Hg4Be3SnTe8 (P-4)
functional: r2SCAN+rVV10
density: 6.69 g/cm³
energy above competing phases: 104 meV/atom
cohesive energy: 2.57 eV/atom

Sc₂WO₆ (#149)
functional: r2SCAN+U
calculated band gap: 3.39 eV

ZnHf₂N₃ (#160), neutral V_Zn, Zn-rich
functional: DFT-r2SCAN
formation energy: -0.33 eV

Ba₂ThN₂ (#166)
functional: r2SCAN+U
shear modulus: 14 GPa
Young's modulus: 39 GPa

HfSnSeS2 (Pnma)
functional: DFT-HSE06
calculated least direct gap: 1.38 eV

HfZr2P (P42/n)
functional: DFT-r2SCAN
formation energy: -0.90 eV per atom

NbPdTe₅ (#63), scheme: MBD-FI, parts: layers
functional: HSE06+MBD-FI (on r2SCAN+rVV10's structures)
exfoliation energy in HSE06+MBD-FI: 24.1 meV/Å²

Mg₃₈GeO₄₀ (#10), elements: metals
functional: DFT-HSE06
energy of the cheapest swap of two unlike atoms: 0.31 eV

LaIrGa (#62)
functional: DFT-r2SCAN
net magnetic moment: 0.00 μB per atom

PbO2 (P63mc)
functional: r2SCAN+rVV10
volume: 14.0 Å³ per atom
measured: PbO2 (P42/mnm): volume 13.88 Å³/atom (diffraction)

Sn₂TaF₉ (#198)
functional: DFT-HSE06
calculated band gap: 4.60 eV

UCo₂B₂ (#139)
functional: DFT-r2SCAN
bulk modulus: 148 GPa

ZnSnP₂ (#112)
functional: DFT-r2SCAN
formation energy: -0.27 eV per atom
measured: ZnSnP2 (I-42d): formation enthalpy -86.6 kJ/mol

AgUVO₆ (#14)
functional: r2SCAN+rVV10
density: 6.61 g/cm³
energy above competing phases: -5 meV/atom
cohesive energy: 5.96 eV/atom

Si₂C (#122)
functional: DFT-HSE06
calculated least direct gap: 2.09 eV

Ca₂YTh₃Sb₆ (#12)
functional: r2SCAN, at 300 K with vibrations
volume at 300 K with vibrations by r2SCAN: 32.51 Å³ per atom

ZnBeTe₂ (#122), neutral V_Zn
functional: r2SCAN+rVV10
change of the net moment by a vacancy: 0.00 μB

Ti₃Au₄C₂ (#164), (0001) face, slab: large
functional: DFT-r2SCAN
adsorption energy of F by r2SCAN: 0.73 eV

Ba2Si3O8 (P21/c), (100) surface
functional: DFT-r2SCAN
surface energy: 0.77 J/m²

CaCdNb₂O₇ (#46)
functional: DFT-PBEsol
net magnetic moment: 0.00 μB per atom

Zr₅Hg₄C₂N₂ (#166)
functional: DFT-r2SCAN
volume: 16.5 Å³ per atom

KTl3Zn2B4O10 (P-1)
functional: DFT-r2SCAN
bulk modulus: 25 GPa

Nb9O (Im-3m), (110) surface
functional: DFT-r2SCAN
surface energy: 2.12 J/m²

Co₅Ni₂ (#12), (1 1 1) face
functional: DFT-r2SCAN
surface energy: 2.61 J/m²

CuCdGaS₃ (#8)
functional: DFT-r2SCAN
formation energy: -0.72 eV per atom

InPO₄ (#74)
functional: DFT-r2SCAN
shear modulus: 48 GPa
Young's modulus: 123 GPa

Tc₃Co (#59), (0 1 2) face
functional: DFT-r2SCAN
work function: 4.81 eV

Fe₄Sb₅Te₃ (#1)
functional: DFT-r2SCAN
largest atomic moment: 1.66 μB
magnetisation: 0.00 T
size of the spin polarisation at Fermi level: 1 %

RaBaAlNbO₆ (#216)
functional: DFT-r2SCAN
net magnetic moment: 0.00 μB per atom

ErNiAl₄Ge₂ (#166), (101̄4) face, no spin
functional: DFT (LDA)
work function: 4.27 eV

PbBi3Ge5O14(AsO4) (P1)
functional: r2SCANh
calculated band gap with spin-orbit coupling: 2.96 eV
density: 6.10 g/cm³
energy above competing phases: 52 meV/atom

AlSbO₄ (#65)
functional: DFT-r2SCAN
net magnetic moment: 0.00 μB per atom